DFT results

At the r2SCAN level, the (010) surface of NaHfO(AsO4) in Pna21 shows an ionization energy of 6.46 eV.
As measured, Hf3N4 (I-43d) has a band gap of 1.8 eV (at an unstated temperature, by x-ray absorption and emission). According to r2SCAN, Hf3N4 in P2/c has a calculated band gap of 1.07 eV.
At the r2SCAN level, a (110) slab of Si2O3Se in Ima2 shows a surface energy of 1.13 J/m².
At the r2SCAN level, a (150) slab of Ti2Si in Immm shows a surface energy of 2.01 J/m².
At the r2SCAN+rVV10 level, a (201) slab of Ca2SnS4 in Cmmm shows a surface energy of 0.47 J/m².
At the r2SCAN level, a (118) slab of Be4Zn2As2Te3 in I-4m2 (remark: may be polar) shows a surface energy of 0.58 J/m².
At the HSE06 level, La2ONBr in I-4m2 shows a formation energy of -2.45 eV per atom.
According to r2SCAN, ZrPtSi in Pnma has a density of 10.64 g/cm³, an energy above competing phases of -119 meV/atom, a cohesive energy of 6.58 eV/atom and a states at Fermi level of 0.09 per eV per atom.
At the r2SCAN+rVV10 level, Mg2Cd5Sb2Te4 in C2/c shows a formation energy of -0.48 eV per atom.
At the r2SCAN level, a (10-11) slab of Zr2W3Si in P6_3/mmc shows a surface energy of 2.66 J/m².
At the r2SCAN level, Na2CaMn2GeV2O12 in I41/acd shows a bulk modulus of 106 GPa.
At the r2SCAN level, Ti2Nb3O7(PO4)3 in P2/c shows a density of 4.12 g/cm³, an energy above competing phases of 36 meV/atom and a cohesive energy of 6.24 eV/atom.
According to NEVPT2, MgTiTeO6 in P4_2nm has an energy of Ni²⁺'s ³T2 band of 1.08 eV, an energy of Ni²⁺'s ³T1(F) band of 1.83 eV and an energy of Ni²⁺'s ³T1(P) band of 3.43 eV.
According to r2SCAN+rVV10, BaSrZrWO4N2 in Cc has a density of 6.82 g/cm³, an energy above competing phases of 110 meV/atom and a cohesive energy of 6.51 eV/atom.
When AgInTe2 (I-42d) is measured, the formation enthalpy is -115.1 kJ/mol (powder, 298 K, solid-state EMF at 420-489 K). According to r2SCAN+rVV10, AgInTe2 in P-4m2 has a formation energy of -0.32 eV per atom.
At the r2SCAN+rVV10 level, Ca3SbTe in P3m1 (remark: the magnetic order is undecided) shows a largest atomic moment of 0.09 μB, a magnetisation of 0.05 T and a size of the spin polarisation at Fermi level of 47 %.
At the r2SCAN level, CdGeN2 in I-42d shows a bulk modulus of 163 GPa.
According to r2SCAN, CsRu3O6 in P2_1/m (remark: the magnetic order is undecided) has a largest atomic moment of 1.04 μB, a magnetisation of 0.00 T, a size of the spin polarisation at Fermi level of 0.00 % and a lead of parallel spins over the best other order of -2 meV per magnetic atom.
According to r2SCAN, a (213) slab of Ag2BeSnS4 in I-4 (remark: may be polar) has a surface energy of 0.56 J/m².
At the r2SCAN level, ScIrGa in Pnma shows a formation energy of -0.94 eV per atom.
According to r2SCAN, Sc2HfAl2C4 in R-3m has a shear modulus of 139 GPa and a Young's modulus of 331 GPa.
According to HSE06 with spin-orbit coupling where it matters, over all directions, CrVO4-type InPO4 has an electron effective mass of 0.39 electron masses.
According to r2SCAN, Hf2Sb in P6_3/mmc has a density of 12.41 g/cm³, an energy above competing phases of 206 meV/atom, a cohesive energy of 5.41 eV/atom and a states at Fermi level of 1.00 per eV per atom.
At the r2SCAN level, LiZr2Pd2 in I4/mmm shows a magnetic moment of 0.00 μB per atom.
According to r2SCAN+rVV10, a (001) slab of HgSn15S16 in Cmc2_1 has a surface energy of 0.26 J/m².
According to HSEsol, LiMgAlSi3As6 in P21 has a formation energy of -0.36 eV per atom.
At the r2SCAN level, YRh2B2 in Fddd shows a volume of 14.3 Å³ per atom.
At the the study of a defect (r2SCAN, against HSE06's band edges) level, the point defect H_{i} in HgZnSeS in R3m shows a defect's formation energy in mid-gap, under the growth that favours it of 0.86 eV.
According to r2SCAN, the point defect H_{i} in Sc4ZrN4 in R-3m has a binding energy of one added H atom of 0.70 eV, a volume that one added H atom takes up of 0.9 Å³ and a change of the cell's net moment with one H atom added of 0.00 μB.
According to r2SCAN, a (111) slab of L12 LaSn3 in Pm-3m has an adsorption energy of whole NH3 in r2SCAN of -0.81 eV.
At the r2SCAN+rVV10 level, the (20-21) surface of ArXe35 in P-6m2 shows a surface energy of 0.07 J/m².
According to r2SCAN+rVV10, K7Sc15S18 in P-3 has a density of 2.56 g/cm³, an energy above competing phases of 38 meV/atom, a cohesive energy of 5.00 eV/atom and a states at Fermi level of 0.46 per eV per atom.